Simulation summary

[r2SCAN meta-GGA] LiScZn2Sn2 (P3m1), no spin: average volume per atom = 20.0 Å³/atom
[r2SCAN meta-GGA] SmAu4Hg2 (I4/mmm, #139): average volume per atom = 20.7 Å³/atom
[r²SCAN+rVV10] Mn2TeO6 (P-31c): average volume per atom = 10.9 Å³/atom
[r2SCAN meta-GGA] KTcCuH9 (P-6m2): average volume per atom = 9.2 Å³/atom
[HSE06 hybrid DFT] Cs2CrSnCl6 (I4/mmm, #139): average volume per atom = 30.9 Å³/atom
[r2SCAN meta-GGA] BaCeO3 (Pnma): average volume per atom = 16.3 Å³/atom [observed: volume 16.92 Å³/atom (diffraction)]
[r²SCAN+U+rVV10] CrRhO2(OH)2 (Pmc21, #26): average volume per atom = 9.0 Å³/atom
[r2SCAN meta-GGA] TiFe (P4mm): average volume per atom = 13.2 Å³/atom [observed: TiFe (Pm-3m): volume 13.18 Å³/atom (diffraction)]
[r2SCAN meta-GGA] SrGe2 (strontium digermanide) (P4332, #212): average volume per atom = 25.6 Å³/atom [observed: SrGe2 (P-3m1): volume 25.11 Å³/atom (diffraction)]
[r2SCAN meta-GGA] Cu2PNS2 (Cmc21, #36): average volume per atom = 14.2 Å³/atom
[HSE06 hybrid DFT] Li2CuN (P6/mmm): average volume per atom = 10.8 Å³/atom
[r²SCAN+U] AgVF7 (Cmcm, #63): average volume per atom = 14.4 Å³/atom
[r2SCAN meta-GGA] LiFe6PdN2 (P4/mmm): average volume per atom = 11.1 Å³/atom
[r2SCAN meta-GGA] CsCuF5 (Cmc21, #36): average volume per atom = 17.5 Å³/atom
[DFT (PBE)] NiCu2Zn (P4/mmm, #123): average volume per atom = 12.0 Å³/atom [observed: volume 12.01 Å³/atom (diffraction)]
[r2SCAN meta-GGA] BiRhS (P213, #198): average volume per atom = 19.7 Å³/atom